First-principles data

[DFT-HSE06] Mg4Pt2Ga3, thin (100)-oriented layer, roughly 14 angstroms thick, using the ordered phase's crystallographic axes, outermost magnesium atoms replaced by indium: computed band gap = 0.00 eV
[DFT-r2SCAN] ScHf2Si2 (100) in P4/mbm, t_film = 10.5 Å: computed band gap = 0.00 eV
[SG4] CoAuCu4Sn6 in C2/m: computed band gap = 0.00 eV
[HSE12] InAlS2Se in Cmc21, 2D form, 2 layers thick: computed band gap = 3.19 eV
[DFT-HSE06] PbCdSn2Se4 in Pmmm: computed band gap = 0.00 eV
[DFT-HSE06] Cs4RbCuSb2 in R-3m: computed band gap = 1.25 eV
[DFT-PBEsol] Be4Sn4P4BiSb3 in P1: computed band gap = 0.00 eV
[DFT (LDA)] TiV3 in Cmcm: computed band gap = 0.00 eV
[HSE12s+SOC] HgBiAs in R3m, (11-20) surface, 8.0 Å film: computed band gap = 0.75 eV
[HISS] SrZnSn2 (010) in P21/m, t_film = 6.8 Å: computed band gap = 0.00 eV
[HSE03] KAuCl4 in P21/c: computed band gap = 2.43 eV
[r2SCAN+D3(BJ)-ATM] LiGaO2 (110) in I-42d, t_film = 4.7 Å: computed band gap = 3.09 eV; vs observed: bulk LiGaO2 (Pna21): band gap = 5.6 eV (powder, optical band gap)